DFT results

When lanthanum fluoride (space group P6_3/mmc) is calculated with rev-vdW-DF2, the volume per atom is 13.8 A^3/atom. Experiment gives it a volume of 13.70 Å³/atom (diffraction).
When Nb2Br7Cl (space group Cc) is calculated with DD-r²SCANH with spin-orbit coupling, the lowest direct band-to-band transition energy minus band gap in DD-r2SCANH is 0.07 eV.